Calculated properties

Compound; Symmetry; Case; experiment; Method; Remark; Result
MgBeGe2As3P; P1; -; -; r²SCAN; -; formation energy per atom -0.28 eV per atom
PtF₂Br₂; Cmmm, orthorhombic; -; -; HSE06+D3(BJ); doubtful; hole conductivity effective mass (directional harmonic mean) 1.093 m₀
Al₂PAs; Pmc2₁, orthorhombic; at a pressure of 4 GPa; -; TM; -; theoretical minimum direct band gap 1.793 eV
Ge₃As₄; Fd3̄m, cubic; -; -; r²SCAN; -; formation energy per atom 0.26 eV per atom
PdTe; Cmcm, orthorhombic; -; PdTe (NiAs type, P63/mmc): band gap = 0 eV (a metal, no gap); BEEF-vdW; -; theoretical energy gap 0.00 eV
Ga₂BP₃; Cmc2₁, orthorhombic; -; -; PBEsol; -; formation energy per atom -0.33 eV per atom
Zn₄CdSeTe₄; R3m, rhombohedral; -; -; r²SCAN; -; "ρ 5.588 g/cm3; ⟨dNN⟩ 2.611 Å; lattice parameter along the a axis 4.317 Å; unit-cell edge length c 53.20 Å; average distance from the Cd site to its 4 nearest neighbors 2.777 Å"
MoNbZr; P3m1, trigonal; -; -; PBEsol; -; Debye temperature from elastic constants 250.8 K
BaSr2Au3O6; C2/m; -; -; r²SCAN; -; formation energy per atom -1.50 eV per atom
MoNi4; I4/m; -; resistivity = 48 μΩ cm (298 K); PBEsol; -; "ρph(300 K) in the ab plane 36.12 micro-ohm cm; c-axis electron-phonon resistivity at 300 K 25.89 micro-ohm cm; EPC constant λ 0.307; electronic mean free path at T = 300 K 3.870 nm"
PdAgAu₆; Cmmm, orthorhombic; keeping the Au₆LiAg lattice; -; r²SCAN; -; "⟨dNN⟩ 2.859 Å; average distance from the Pd site to its 12 nearest neighbors 2.883 Å"
Ta2SiGe3; P3m1; -; -; MS2; doubtful: it includes the strain energy of another functional's geometry; formation energy per atom 0.83 eV per atom
NaGeP; P6₃mc, hexagonal; -; -; PBEsol; -; B0 43 GPa
NiIrZrSi₂; I4̄m2, tetragonal; keeping the ZrCoNiSi₂ lattice; -; PBEsol; -; lowest zone-centre optic mode frequency (negative when imaginary) 160.4 cm-1
GaNiCu₃Zr; R3m, rhombohedral; -; -; PBEsol; -; "N(E) within ~0.4 eV of EF 0.366 states/eV per atom; G_VRH 58.74 GPa; VRH Young's modulus 157.2 GPa; highest Gamma-point phonon wavenumber of the calculated cell 364.1 cm-1; VRH Poisson's ratio 0.338; aggregate compressional wave velocity VP 5.291 km s⁻¹"
CdLiCsTe₂; I4̄m2, tetragonal; -; -; LAK; -; formation energy per atom -1.03 eV per atom